Compound	Space group	Case	Method	Remark	Incompressibility [GPa]	lab value
TlAlF$_{6}$	R$\bar{3}$	-	DFT (PBEsol)	-	32	-
Hf$_{6}$WSi	Pm$\bar{3}$	-	HSE06 hybrid DFT	-	117	-
CaCe$_{2}$O$_{4}$	Fd$\bar{3}$m	-	MACE-MPA-0+D3(BJ) (machine-learned potential)	-	97	-
IrAl$_{2}$BiO$_{8}$	Cmmm	-	SevenNet-l3i5 (machine-learned potential)	-	180	-
KBaSb	P$\bar{6}$2m	-	r2SCAN meta-GGA	-	24	-
AgSbTe$_{2}$	Cmmm	-	DFT (PBEsol)	-	62	AgSbTe2 (Fm-3m): bulk modulus = 45 GPa
KH3Cu2S2O10	C2/m	-	SevenNet-0 (machine-learned potential)	-	40	-
V2PtNi3	P4/mmm	-	DFT (PBEsol)	-	240	-
C7H4Cl2Se	P21/m	-	r2SCAN+D3(BJ)	-	11	-
Sr$_{2}$TaPt$_{4}$Si$_{3}$	P$\bar{4}$m2	-	DFT (PBEsol)	-	137	-
Ta$_{4}$FeCu$_{3}$	P4/mmm	lattice fixed to that of Zr$_{4}$FeCu$_{3}$	SevenNet-0 (machine-learned potential)	doubtful: it relaxed to a cell whose proportions differ from the given one's by over 8%	120	-
LiInSi	F-43m	-	DFT (PBEsol)	-	55	-
NiAuCu2In8	I4/mmm	-	DFT (PBEsol)	-	78	-
BaCu$_{2}$Al	R$\bar{3}$m	-	DFT (PBEsol)	-	54	-
KAuC$_{2}$N$_{2}$	R$\bar{3}$m	-	PET-OMAD-S (machine-learned potential)	-	14	-
K$_{5}$AuP$_{2}$	R$\bar{3}$m	-	DFT (PBEsol)	-	22	-
In$_{5}$GaAl$_{2}$N$_{4}$As$_{4}$	Pm	-	PET-MAD-S 1.6 (machine-learned potential)	-	88	-
Ti$_{4}$InSnC$_{2}$	P$\bar{6}$m2	-	HSEsol	-	157	-
NbAu$_{6}$Ag	C2/m	-	SevenNet-l3i5 (machine-learned potential)	-	140	-
FeB$_{2}$	P6/mmm	lattice fixed to that of AlB$_{2}$	DFT (PBEsol)	-	112	-
HfMn$_{2}$Sb$_{2}$	I4/mmm	-	HSEsol	-	53	-
Li4In2Al2Se3S5	P1	-	PET-MAD-S 1.6+D3(BJ) (machine-learned potential)	-	43	-
Sn$_{2}$BO$_{3}$Br	P321	-	AM05	-	33	-
WB$_{2}$	R$\bar{3}$m	-	HSE03	-	331	WB2 (P63/mmc): bulk modulus = 349 GPa (powder, ultrasonic)